DFT results

When the (010) surface plane of Ca6SeTe5 [C2/m] (thickness t = 13.2 Å) is calculated with DFT (r2SCAN), the computed minimum direct energy gap is 1.877 eV.
We ran hybrid DFT (HSE06) on a slab model of the (110) surface of LiCaCoH6 (t ≈ 9 Å, outermost H atoms replaced with F) and found that its computed minimum direct energy gap is 4.345 eV.
When a two-dimensional structure of SrTl2O2 [R-3m] (1 monolayer) is calculated with LDA (VWN), the computed minimum direct energy gap is 2.285 eV.
When a two-dimensional structure of WMo3Se4Te4 [Cm] (3L) is calculated with HSEsol, the computed minimum direct energy gap is 0.643 eV.
We ran HLE16 on Cs2BaCd2Se4 [C2/m] and found that its computed minimum direct energy gap is 2.596 eV.
When the (100) surface plane of Rb2HgGeSe4 [I-4] (thickness t = 11.6 Å) is calculated with DFT (LDA), the computed minimum direct energy gap is 1.278 eV.
When the (11-20) surface plane of CuInS2 [R3m] (thickness t = 7.8 Å) is calculated with N12-SX, the computed minimum direct energy gap is 1.311 eV. Experimentally, bulk CuInS2 (I-42d) has a band gap of 1.5 eV (optical absorption and thermoreflectance).
When the (010) surface of Cd3Se2Te [Fdd2] (13.2 Å film) is calculated with DFT (r2SCAN), the computed minimum direct energy gap is 1.565 eV.
When LiScPdSn [F-43m] is calculated with DFT (PBEsol), the computed minimum direct energy gap is 0.997 eV.
When the (100) surface of ZrSnO4 [I-4m2] (5.9 Å film) is calculated with hybrid DFT (HSE06), the computed minimum direct energy gap is 4.134 eV.
We ran PBE0@PBE on Ge6TeSe5 [Cm] and found that its computed minimum direct energy gap is 1.428 eV.
When the (110) surface of CsAgS3 [C2/c] (10.3 Å film) is calculated with r²SCAN+D3(BJ) (remark: doubtful: a label or description may not fit the structure that was computed), the computed minimum direct energy gap is 1.815 eV.
We ran DFT (PBEsol) on the (111) surface of Rb2PdF6 [Fm-3m] (4.9 Å film) and found that its computed minimum direct energy gap is 2.408 eV.
When the (110) surface of Pb3SnS2Se2 [P4/mmm] (11.9 Å film) is calculated with hybrid DFT (HSE06), the computed minimum direct energy gap is 1.669 eV.
When the (010) surface plane of Cu2HgGeSSe3 [Cm] (thickness t = 8.0 Å) is calculated with HSE12s, the computed minimum direct energy gap is 2.038 eV.
We ran HISS on a two-dimensional structure of In8TeS2Se5 [Pm] (2L) and found that its computed minimum direct energy gap is 2.185 eV.